Computed values

DFT-PBE predicts that S_i^× in ordered SrSe0.75S0.25 in Pm-3m (32-atom cell) has a computed width of the largest electronic gap close to EF of 2.244 eV and a computed highest occupied to lowest unoccupied eigenvalue gap of 2.244 eV.
DFT-PBEsol predicts that N_O in Ba2ZrTiO6 in Fm-3m (16.7% N) has a computed width of the largest electronic gap close to EF of 1.079 eV and a computed highest occupied to lowest unoccupied eigenvalue gap of 0.000 eV. Experimentally, undoped Ba2ZrTiO6 (alloy, Pm-3m) has a band gap of 3.3 eV (diffuse reflectance).
DFT (LDA) predicts that fluorite-type SrF2 has a computed width of the largest electronic gap close to EF of 6.565 eV and a computed highest occupied to lowest unoccupied eigenvalue gap of 6.565 eV.
r2SCAN0 predicts that Sr2PbO4 in Pbam has a computed width of the largest electronic gap close to EF of 3.595 eV and a computed highest occupied to lowest unoccupied eigenvalue gap of 3.595 eV. Measurements on Sr2PbO4 (Pbam) find an optical gap of 1.75 eV (roughly, at room temperature, by diffuse reflectance, on a powder).
AM05 predicts that ordered Si0.5Ge0.25Sn0.25 in P-4m2 has a computed width of the largest electronic gap close to EF of 0.249 eV and a computed highest occupied to lowest unoccupied eigenvalue gap of 0.249 eV.
DFT-HSE06 predicts that CuAlTi2O6 in R3 has a computed width of the largest electronic gap close to EF of 2.209 eV and a computed highest occupied to lowest unoccupied eigenvalue gap of 2.209 eV.
DFT-PBEsol gives Bi_Hf in HfTeF2 in P4/mmm (1 in 8) a computed width of the largest electronic gap close to EF of 0.217 eV and a computed highest occupied to lowest unoccupied eigenvalue gap of 0.000 eV.
HSE06@PBE predicts that S_Ge^× in SnGeS3Se in C2/m (24-atom cell) (remark: doubtful: the k-points may have missed a band edge, or a crossing of bands) has a computed width of the largest electronic gap close to EF of 0.613 eV and a computed highest occupied to lowest unoccupied eigenvalue gap of 0.613 eV.
PBE+D4 predicts that Ga8PAs6Sb in Pmm2 has a computed width of the largest electronic gap close to EF of 0.365 eV and a computed highest occupied to lowest unoccupied eigenvalue gap of 0.365 eV.
rSCAN predicts that Hf_i^× in ordered Hf0.75Zr0.25O2 in Amm2 (24-atom cell) has a computed width of the largest electronic gap close to EF of 2.725 eV and a computed highest occupied to lowest unoccupied eigenvalue gap of 1.032 eV.
DFT-PBE predicts that RbAu3O2 in P-3m1 has a computed width of the largest electronic gap close to EF of 1.768 eV and a computed highest occupied to lowest unoccupied eigenvalue gap of 1.768 eV.
DFT-PBEsol gives Cu_Mg (next to 2 As and 3 Br) in Mg4AsBr3Cl2 in P-62m (6.25% Cu) (remark: doubtful: the cell's symmetry or starting geometry may have kept it from a lower structure) a computed width of the largest electronic gap close to EF of 1.695 eV and a computed highest occupied to lowest unoccupied eigenvalue gap of 0.130 eV.
DFT-HSE06 gives willemite-II Si3N4 in I-43d a computed width of the largest electronic gap close to EF of 5.469 eV and a computed highest occupied to lowest unoccupied eigenvalue gap of 5.469 eV. In experiments on Si3N4 (amorphous), the band gap is 5.0 eV (approximate value).
PBE+D3 predicts that Si4O7N in P1 (middle pair) has a computed width of the largest electronic gap close to EF of 3.876 eV and a computed highest occupied to lowest unoccupied eigenvalue gap of 0.723 eV.
PBE0 predicts that Fe substituting for Mo (site 2 of 3) in WMo3Se8 in Pmm2 (1 in 6) has a computed width of the largest electronic gap close to EF of 1.078 eV, a computed highest occupied to lowest unoccupied eigenvalue gap of 1.078 eV, a net μ_spin per cell of 2 Bohr magnetons and a maximum local spin moment of 3.057 Bohr magnetons.
DFT-PBEsol gives InGaAlN3 in P3m1 a computed width of the largest electronic gap close to EF of 0.738 eV and a computed highest occupied to lowest unoccupied eigenvalue gap of 0.738 eV.
DFT (LDA) gives InAl2P3 in P3m1 (under -2.4% of biaxial strain in the (0001) plane ({111} on the underlying cubic axes)) a computed width of the largest electronic gap close to EF of 0.884 eV and a computed highest occupied to lowest unoccupied eigenvalue gap of 0.884 eV.
PBEsol0 gives a neutral H interstitial in Na2Cu2TeO6 in C2/m (33-atom cell) (remark: doubtful) a computed width of the largest electronic gap close to EF of 2.034 eV.
mBJ gives rubidium substituting for potassium in K₂PtH₄ in I4/mmm, #139 (1 out of 8) a computed width of the largest electronic gap close to EF of 3.878 eV and a computed highest occupied to lowest unoccupied eigenvalue gap of 3.878 eV.
DFT-PBE gives a neutral Zn vacancy (site 2 of 2) in MgZn3O4 in Pmm2 (32-atom cell) a computed width of the largest electronic gap close to EF of 1.365 eV and a computed highest occupied to lowest unoccupied eigenvalue gap of 0.000 eV. When Mg0.25Zn0.75O (alloy, wurtzite, P63mc) is measured, the band gap is 3.8 eV (film, 300 K, optical absorption).
DFT-PBE predicts that V_Zr^× (8-fold site) in ordered Zr0.75Ti0.25O2 in I-42m (24-atom cell) (remark: doubtful) has a computed width of the largest electronic gap close to EF of 2.757 eV.
HSE06@PBE gives a sheet of Sn3SSe5 a computed width of the largest electronic gap close to EF of 1.558 eV and a computed highest occupied to lowest unoccupied eigenvalue gap of 1.558 eV.
rVV10 predicts that Sb_Te (next to 3 W) in ordered W0.5Mo0.5Te2 in P-6m2 (1 in 16) has a computed width of the largest electronic gap close to EF of 0.384 eV and a computed highest occupied to lowest unoccupied eigenvalue gap of 0.000 eV.
HSE06@PBE predicts that Bi_Sb^× in BiSbTe3 in P-1 (30-atom cell) has a computed width of the largest electronic gap close to EF of 0.499 eV and a computed highest occupied to lowest unoccupied eigenvalue gap of 0.499 eV.